DFT results

Y-doped wurtzite GaN with Y on 41.7% of cation sites, fully relaxed Ga28Y20N48 supercell, one special quasi-random structure by r2SCAN (remark: not checked against measurements) => unit-cell parameter a 3.466 angstrom, unit-cell parameter c 5.341 angstrom
wurtzite AlN with In on 50% of the cation sites, stress-free, one quasi-random Al24In24N48 cell by PBEsol (remark: not checked against measurements) => unit-cell parameter a 3.318 angstrom, unit-cell parameter c 5.350 angstrom
wurtzite AlN co-doped with Ca (8.33% of cation sites) and Zr (8.33% of cation sites), (0001) film, -2% epitaxial strain, one Al40Ca4Zr4N48 SQS supercell by r²SCAN+rVV10 (remark: not checked against measurements) => unit-cell parameter a 3.142 angstrom, unit-cell parameter c 5.127 angstrom
C54 TiGe2, lattice parameters ordered a < b < c by r2SCAN => a-axis lattice constant 5.0338 angstrom, cell length b 8.6211 angstrom, c-axis length 8.747 angstrom; vs expt.: a = 8.611, b = 5.031, c = 8.789 Å (powder XRD, on the paper's own axes)
Pca21-phase HfO2 with aluminum on 6.25% of its cation sites, 1.56% of its O sites vacant to compensate and a further 3.12% vacant without compensation, fully relaxed Hf30Al2O61 supercell, one special quasi-random structure by LDA (remark: not checked against measurements) => unit-cell parameter a 5.160 angstrom, b-axis lattice constant 4.949 angstrom, unit-cell parameter c 4.965 angstrom
wurtzite GaN with Li on 4.17% of the cation sites and Zr on 8.33% of the cation sites, stress-free, one quasi-random Ga42Zr4Li2N48 cell by PBEsol (remark: not checked against measurements) => unit-cell parameter a 3.220 angstrom, unit-cell parameter c 5.204 angstrom
orthorhombic HfCuSi (Pnma, orthorhombic), cell setting with b < a < c by r2SCAN => a-axis lattice constant 6.418 angstrom, cell length b 3.877 angstrom, c-axis length 7.222 angstrom
wurtzite AlN with Be on 25% of the cation sites and Hf on 25% of the cation sites, stress-free, one quasi-random Al24Be12Hf12N48 cell by r²SCAN+rVV10 (remark: not checked against measurements) => unit-cell parameter a 3.213 angstrom, unit-cell parameter c 4.825 angstrom
wurtzite Ga0.75Sc0.25N with In on 12.5% of the cation sites, stress-free, one quasi-random Ga30Sc12In6N48 cell by HSE06 (remark: not checked against measurements) => unit-cell parameter a 3.315 angstrom, unit-cell parameter c 5.270 angstrom
orthorhombic YNiGe2 (Cmcm, orthorhombic), cell edges ordered a < c < b by r2SCAN => a-axis lattice constant 4.095 angstrom, cell length b 16.651 angstrom, c-axis length 4.128 angstrom
Sn-alloyed polar Pca2₁ HfO2 with Sn on 6.25% of cation sites, (111) film, -2% epitaxial strain, one Hf30Sn2O64 SQS supercell by r2SCAN (remark: not checked against measurements) => unit-cell parameter a 5.204 angstrom, b-axis lattice constant 4.989 angstrom, unit-cell parameter c 5.027 angstrom
sphalerite-structure Ga0.75Sc0.25N:Gd (2.08 at.% of cations), fully relaxed Ga35Sc12GdN48 supercell, one special quasi-random structure by r2SCAN (remark: not checked against measurements) => unit-cell parameter a 4.610 angstrom
zinc blende Ga0.75Sc0.25N with Al on 16.7% of the cation sites, stress-free, one quasi-random Ga28Sc12Al8N48 cell by r2SCAN => unit-cell parameter a 4.571 angstrom
polar orthorhombic Hf0.5Zr0.5O2 (space group 29) with cation-site Mg at 3.12% and compensating O vacancies on 1.56% of the O sublattice, (001) film, +1% epitaxial strain, one Zr16Hf15MgO63 SQS supercell by r²SCAN+rVV10 (remark: not checked against measurements) => unit-cell parameter a 5.294 angstrom, b-axis lattice constant 5.088 angstrom, unit-cell parameter c 5.045 angstrom
Ti-doped rocksalt ZnO with Ti on 2.08% of cation sites and charge-compensating cation vacancies on 2.08%, fully relaxed Zn46TiO48 supercell, one special quasi-random structure by LDA (remark: not checked against measurements) => unit-cell parameter a 4.212 angstrom
tetragonal CoBe12 (I4/mmm, tetragonal) by r2SCAN => a-axis lattice constant 7.144 angstrom, c-axis length 4.077 angstrom; vs expt.: a = 7.237, c = 4.249 Å (ThMn12 type)